[r²SCAN+D3(BJ)-ATM] Lu2HfO5 (space group C2/c) (remark: doubtful: it includes the strain energy of another functional's geometry): formation energy = -3.83 eV per atom
[SevenNet-0 (machine-learned potential)] Pb4SiGe3 (space group P3m1), -0.75% biaxial strain in the (10-10) plane: energy relative to the unstrained cell = 0.392 meV/atom, mean in-plane stress, positive in tension = -0.248 GPa
[r²SCAN+D3(BJ)] rhombohedral La3InS6 (space group R3) (remark: doubtful): hole mass (harmonic mean over directions) = 2.079 m_e
[optB88-vdW] cubic ZnCuSi (space group F-43m), on the lattice of AuCuSi: theoretical band gap = 0.00 eV
[DFT (PBEsol)] PtCu2Sn2 (space group P-6m2) (remark: without LO-TO splitting): highest zone-center phonon frequency = 218 cm⁻¹
[vdW-DF2] BC8 Si, -1.6% biaxial strain in the (001) plane: volume = 19.3 Å³ per atom [experimental value: unstrained Si (Ia-3): volume = 18.26 Å³/atom (diffraction)]
[PBEsol+D3(BJ)] monoclinic Zn4AsPN6 (space group Cm), -1% biaxial strain in the (010) plane: energy relative to the unstrained cell = 2.225 meV/atom, mean in-plane stress, positive in tension = -3.374 GPa
[r2SCAN meta-GGA] BaSrMgAs2 (space group Cmc21), at 2 GPa: lattice constant a = 4.498 Å, lattice constant b = 17.37 Å, lattice constant c = 7.471 Å, density = 4.542 g/cm³, mean distance to the nearest neighbour = 2.868 Å, shortest distance from Sr to its first shell of neighbours = 3.030 Å
[rVV10] trigonal TiAs2O6H2 (space group P-3): density = 3.694 g/cm³, mean distance to the nearest neighbour = 1.669 Å, lattice constant a = 5.211 Å, lattice constant c = 5.652 Å, mean distance from the H site to its first shell of neighbours = 1.517 Å
[HSE06+D3(BJ)] tetragonal SiSe2 (space group I-42d): volume = 24.1 Å³ per atom [experimental value: SiSe2 (Ibam): volume = 28.25 Å³/atom (diffraction)]
[r2SCAN meta-GGA] HgMg3S3Te (space group R3m): formation energy = -1.19 eV per atom
[rVV10] tetragonal PtS: volume = 19.5 Å³ per atom [experimental value: volume = 18.36 Å³/atom (diffraction)]
[r2SCAN meta-GGA] TaWMo2N4 (space group Pmm2): formation energy = -0.59 eV per atom
[DFT (PBEsol)] cubic FeGa (space group Pm-3m), on the lattice of FeAl: net magnetic moment = 0.33 μB per atom
[DFT (PBEsol)] TiAlO3 (space group R-3), +0.5% biaxial strain in the (0001) plane: net magnetic moment = 0.20 μB per atom
[DFT (PBEsol)] cubic Ni3PdCd8 (space group Pm-3m): volume = 19.2 Å³ per atom
[r2SCAN meta-GGA] rhombohedral ordered Sn0.375Si0.125Ge0.5 (space group R3m): volume = 27.0 Å³ per atom
[rSCAN] ZnO (space group F-43m), +2.4% uniaxial strain along [001]: energy relative to the unstrained cell = 1.360 meV/atom, uniaxial stress, positive in tension = 1.556 GPa
[PET-MAD-S 1.6 (machine-learned potential)] rhombohedral NaRhSSe (space group R3m): volume = 19.3 Å³ per atom
[r2SCAN meta-GGA] trigonal YAgSe2 (space group P-3m1): formation energy = -1.42 eV per atom
[HISS] rhombohedral PbGe8C (space group R3m): theoretical band gap = 0.00 eV
[DFT (PBEsol)] orthorhombic Nb2CN (space group Imm2): volume = 11.0 Å³ per atom
[HSE06 hybrid DFT] tetragonal Ti2Ir3Ga (space group P4/mmm): volume = 14.6 Å³ per atom
[N12] trigonal ordered LiBa0.5Sr0.5As (space group P-3m1): formation energy = -0.81 eV per atom
[PBEsol on HSE06 bands + spin-orbit coupling] trigonal ordered In0.5Ga0.5S0.5Se0.5 (space group P3m1): hole mobility at 300 K (in the basal plane) = 25.54 cm²/(V s), hole mobility at 300 K (along c) = 175.4 cm²/(V s), hole mobility at 300 K (in the strained plane, on average) = 25.54 cm²/(V s), hole mobility at 300 K (normal to the strained plane) = 175.4 cm²/(V s)
[HSE06 hybrid DFT] tetragonal Co2Al3 (space group I4/mmm) (remark: without LO-TO splitting): highest zone-center phonon frequency = 409 cm⁻¹
[r2SCAN meta-GGA] MgSe (space group R3m), +1% uniaxial strain along [1-100]: mean transverse strain = -0.338 %
[HSE06 hybrid DFT] orthorhombic Fe3PtB2 (space group Fmm2): volume = 10.3 Å³ per atom
[DFT (PBEsol)] hexagonal-diamond Ge, started as lonsdaleite: lowest optical phonon at the zone centre (negative if imaginary) = 50.41 cm⁻¹, mean lattice thermal conductivity at 300 K = 40.69 W/(m K), lattice thermal conductivity across the c axis at 300 K = 41.88 W/(m K), lattice thermal conductivity along the c axis at 300 K = 38.30 W/(m K), mean lattice thermal conductivity at 300 K with a single isotope of each element = 45.27 W/(m K) [experimental value: Ge (Fd-3m): thermal conductivity = 60 W/(m K) (bulk), thermal conductivity = 0.63 W/(cm K), or 63 W/(m K); Ge (phase not stated): thermal conductivity = 60 W/(m K) (300 K, n-type, resistivity 1.89e-6 ohm m)]
[HSE06 hybrid DFT] tetragonal Ba2AlO3Cl (space group P4/nmm): theoretical band gap = 4.63 eV
[PET-OMAD-S (machine-learned potential)] trigonal RuPt2 (space group P-3m1) (remark: without LO-TO splitting): highest zone-center phonon frequency = 203 cm⁻¹
[rSCAN] half-Heusler LuNiBi (space group F-43m): volume = 21.3 Å³ per atom